Within WC, Al3CuPt in P3m1 is found to have a D(E) averaged from about 0.2 eV below to about 0.2 eV above E_F of 0.201 states/eV per atom. When Ni2Si (Pnma) is measured, the Young's modulus is 160.88 GPa. Within PBEsol, Ni2Si in I4/mmm is found to have a D(E) averaged from about 0.2 eV below to about 0.2 eV above E_F of 0.412 states/eV per atom, an avg. Fermi velocity v_F of 6.453 10⁵ m/s, a polycrystalline shear modulus in the Voigt-Reuss-Hill approximation of 49.14 GPa, a VRH Young's modulus of 135.4 GPa, an elastic tensor component C11 of 228.3 GPa and an elastic tensor component C12 of 160.3 GPa. HfZrCN in P4/mmm (on the lattice of TiHfCN) was studied in PBEsol, where its D(E) averaged from about 0.2 eV below to about 0.2 eV above E_F equals 0.218 states/eV per atom, its avg. Fermi velocity v_F equals 8.850 10⁵ m/s, its Drude plasma energy ħω_p averaged over directions equals 6.636 eV, its unscreened plasma energy in the basal plane equals 6.517 eV, its Drude plasma frequency for light polarized along c equals 6.867 eV and its (ρλ)_avg over directions equals 10.46 10⁻¹⁶ Ω m². Within r2SCAN+rVV10, V2C in P-3m1 is found to have a D(E) averaged from about 0.2 eV below to about 0.2 eV above E_F of 0.395 states/eV per atom. Within LDA, Bi3La in Pm-3m is found to have a D(E) averaged from about 0.2 eV below to about 0.2 eV above E_F of 0.556 states/eV per atom. α-Pd3Nb was studied in PBEsol, where its D(E) averaged from about 0.2 eV below to about 0.2 eV above E_F equals 0.465 states/eV per atom, its avg. Fermi velocity v_F equals 4.591 10⁵ m/s, its unscreened plasma energy in the basal plane equals 4.806 eV, its Drude plasma frequency for light polarized along c equals 3.694 eV, its ρλ perpendicular to the c-axis equals 11.65 10⁻¹⁶ Ω m² and its ρλ along the c-axis equals 17.99 10⁻¹⁶ Ω m². Within PBEsol, Hg2Na in Fd-3m is found to have a D(E) averaged from about 0.2 eV below to about 0.2 eV above E_F of 0.366 states/eV per atom. WMoSi4 in Cmmm was studied in PBE (remark: doubtful), where its D(E) averaged from about 0.2 eV below to about 0.2 eV above E_F equals 0.085 states/eV per atom. Within PW91, WTiN in P4/nmm is found to have a D(E) averaged from about 0.2 eV below to about 0.2 eV above E_F of 0.857 states/eV per atom. V in Im-3m was studied in optB88-vdW, where its D(E) averaged from about 0.2 eV below to about 0.2 eV above E_F equals 1.822 states/eV per atom and its avg. Fermi velocity v_F equals 3.917 10⁵ m/s. Al3Ag in I4/mmm was studied in r2SCAN, where its D(E) averaged from about 0.2 eV below to about 0.2 eV above E_F equals 0.310 states/eV per atom and its avg. Fermi velocity v_F equals 13.95 10⁵ m/s. Al2Ti4CN in P-3m1 was studied in LDA, where its D(E) averaged from about 0.2 eV below to about 0.2 eV above E_F equals 0.451 states/eV per atom. LaCu2 in P6/mmm (+0.8% uniaxial strain along [0001]) was studied in r2SCAN, where its D(E) averaged from about 0.2 eV below to about 0.2 eV above E_F equals 0.585 states/eV per atom, its avg. Fermi velocity v_F equals 5.683 10⁵ m/s, its Drude plasma energy ħω_p averaged over directions equals 5.227 eV, its unscreened plasma energy in the basal plane equals 5.609 eV, its Drude plasma frequency for light polarized along c equals 4.362 eV and its (ρλ)_avg over directions equals 11.42 10⁻¹⁶ Ω m². Experiment gives unstrained Ta (Im-3m) a plasma energy of 7.2 eV (295 K, Drude fit) and a plasma energy of 6.2 eV. Within PBEsol, Ta in Im-3m (+3% biaxial strain in the (001) plane) is found to have a D(E) averaged from about 0.2 eV below to about 0.2 eV above E_F of 1.394 states/eV per atom, an avg. Fermi velocity v_F of 5.586 10⁵ m/s, a Drude plasma energy ħω_p averaged over directions of 8.732 eV, an unscreened plasma energy in the basal plane of 8.431 eV, a Drude plasma frequency for light polarized along c of 9.303 eV and a (ρλ)_avg over directions of 4.268 10⁻¹⁶ Ω m². In the lab, W (Im-3m) shows a shear modulus of 160 GPa (bcc, polycrystal), a Young's modulus of 411 GPa (bcc), a C11 of 523.3 GPa (single crystal, 298 K) and a C12 of 198 GPa (bcc). Within PBE, W in Im-3m is found to have a D(E) averaged from about 0.2 eV below to about 0.2 eV above E_F of 0.446 states/eV per atom, an avg. Fermi velocity v_F of 8.024 10⁵ m/s, a polycrystalline shear modulus in the Voigt-Reuss-Hill approximation of 149.7 GPa, a VRH Young's modulus of 386.5 GPa, an elastic tensor component C11 of 517.3 GPa and an elastic tensor component C12 of 204.4 GPa. AlTi in P-3m1 was studied in LDA, where its D(E) averaged from about 0.2 eV below to about 0.2 eV above E_F equals 0.743 states/eV per atom and its avg. Fermi velocity v_F equals 3.720 10⁵ m/s. WVTaC2 in R3m was studied in PBE, where its D(E) averaged from about 0.2 eV below to about 0.2 eV above E_F equals 0.631 states/eV per atom. AlCuAg in P3m1 was studied in PBE, where its D(E) averaged from about 0.2 eV below to about 0.2 eV above E_F equals 0.329 states/eV per atom and its avg. Fermi velocity v_F equals 8.844 10⁵ m/s. Within r2SCAN, AlB2-type VB2 in P6/mmm (+2.25% shear strain between [0001] and [11-20]) is found to have a D(E) averaged from about 0.2 eV below to about 0.2 eV above E_F of 0.380 states/eV per atom, an avg. Fermi velocity v_F of 5.105 10⁵ m/s, a Drude plasma energy ħω_p averaged over directions of 6.165 eV, a (ρλ)_avg over directions of 7.282 10⁻¹⁶ Ω m², a strain energy E_s of 2.858 meV/atom and a tangential stress of 5.279 GPa. Within LDA, D022 Al3V (+4.5% uniaxial strain along [110], other dimensions held) (remark: doubtful) is found to have a D(E) averaged from about 0.2 eV below to about 0.2 eV above E_F of 0.211 states/eV per atom. B32 GaLi (-1% biaxial strain in the (001) plane) was studied in PBE (remark: doubtful), where its D(E) averaged from about 0.2 eV below to about 0.2 eV above E_F equals 0.154 states/eV per atom. β-LiAl in Fd-3m (+2% biaxial strain in the (001) plane) was studied in r2SCAN, where its D(E) averaged from about 0.2 eV below to about 0.2 eV above E_F equals 0.131 states/eV per atom, its Drude plasma energy ħω_p averaged over directions equals 2.717 eV, its unscreened plasma energy in the basal plane equals 2.952 eV, its Drude plasma frequency for light polarized along c equals 2.172 eV, its (ρλ)_avg over directions equals 45.87 10⁻¹⁶ Ω m² and its ρλ perpendicular to the c-axis equals 38.18 10⁻¹⁶ Ω m². Al3Ta in I4/mmm (on the lattice of HfAl3) was studied in PBEsol, where its D(E) averaged from about 0.2 eV below to about 0.2 eV above E_F equals 0.190 states/eV per atom, its avg. Fermi velocity v_F equals 3.541 10⁵ m/s, its Drude plasma energy ħω_p averaged over directions equals 2.016 eV, its unscreened plasma energy in the basal plane equals 1.911 eV, its (ρλ)_avg over directions equals 46.91 10⁻¹⁶ Ω m² and its ρλ perpendicular to the c-axis equals 53.90 10⁻¹⁶ Ω m². CaF2-type Ga2Pt (-2% biaxial strain in the (110) plane) was studied in PBE, where its D(E) averaged from about 0.2 eV below to about 0.2 eV above E_F equals 0.371 states/eV per atom, its avg. Fermi velocity v_F equals 10.64 10⁵ m/s and its average in-plane stress (tensile positive) equals -2.734 GPa. Within PBEsol+SOC, face-centered cubic Ir is found to have a D(E) averaged from about 0.2 eV below to about 0.2 eV above E_F of 0.911 states/eV per atom and an avg. Fermi velocity v_F of 7.372 10⁵ m/s. Within PBE, rutile-type RhO2 (-4.5% biaxial strain in the (110) plane, other dimensions held) is found to have a D(E) averaged from about 0.2 eV below to about 0.2 eV above E_F of 0.561 states/eV per atom, a strain energy E_s of 101.3 meV/atom and an average in-plane stress (tensile positive) of -38.15 GPa. BaGe in Cmcm was studied in LDA, where its D(E) averaged from about 0.2 eV below to about 0.2 eV above E_F equals 0.327 states/eV per atom and its avg. Fermi velocity v_F equals 3.836 10⁵ m/s. rocksalt CdSe was studied in PBE (remark: doubtful), where its D(E) averaged from about 0.2 eV below to about 0.2 eV above E_F equals 0.179 states/eV per atom. D022 TiAl3 in I4/mmm (at 3 GPa) was studied in r2SCAN, where its D(E) averaged from about 0.2 eV below to about 0.2 eV above E_F equals 0.396 states/eV per atom and its avg. Fermi velocity v_F equals 5.044 10⁵ m/s. B2 AlIr in Pm-3m (-1% biaxial strain in the (001) plane) was studied in PBEsol, where its D(E) averaged from about 0.2 eV below to about 0.2 eV above E_F equals 0.279 states/eV per atom, its Drude plasma energy ħω_p averaged over directions equals 4.363 eV, its unscreened plasma energy in the basal plane equals 4.183 eV, its Drude plasma frequency for light polarized along c equals 4.703 eV, its (ρλ)_avg over directions equals 20.37 10⁻¹⁶ Ω m² and its ρλ perpendicular to the c-axis equals 26.02 10⁻¹⁶ Ω m². When Na (Im-3m) is measured, the plasma energy is 5.91 eV (from optical plasma edge, core polarisation neglected). When Na (bcc, Im-3m) is measured, the plasma energy is 5.71 eV (optical). Within PBEsol, Na in P6_3/mmc is found to have a D(E) averaged from about 0.2 eV below to about 0.2 eV above E_F of 0.465 states/eV per atom, an avg. Fermi velocity v_F of 10.60 10⁵ m/s, a Drude plasma energy ħω_p averaged over directions of 6.041 eV, an unscreened plasma energy in the basal plane of 6.042 eV, a Drude plasma frequency for light polarized along c of 6.037 eV and a (ρλ)_avg over directions of 13.90 10⁻¹⁶ Ω m². Within PBE, Ni2Ga3 in P-3m1 is found to have a D(E) averaged from about 0.2 eV below to about 0.2 eV above E_F of 0.281 states/eV per atom.